Simulation summary

According to r²SCAN, ScZr7 (space group Immm) has a calculated band gap of 0.00 eV.

At the an optimally tuned hybrid level, NaTmW2O8 (space group P2/c) (remark: 4f levels left out) shows a calculated band gap of 5.64 eV.

According to r²SCAN, HfTiRe (space group P4/nmm) has a calculated band gap of 0.00 eV.

At the DD-r2SCANH with spin-orbit coupling level, Sr2Al2O5 (space group Ima2) shows a calculated band gap of 6.08 eV.

At the HSE06 level, Tl2GeS3 (space group P-1) shows a calculated band gap of 2.60 eV. In experiments on it, the band gap is 2.3 eV.

According to HSE06, BaGdAgTe3 (space group Cmcm) has a calculated band gap of 1.36 eV.

At the HSE06 level, SbO(AsO4) (space group P2_12_12_1) shows a calculated band gap of 3.97 eV.

According to evGW0, alpha-Al4SiC4 has a calculated band gap of 2.28 eV. Experiment gives it a band gap of 2.5 eV (hexagonal wurtzite-type Al4SiC4, phase modulated spectroscopic ellipsometry).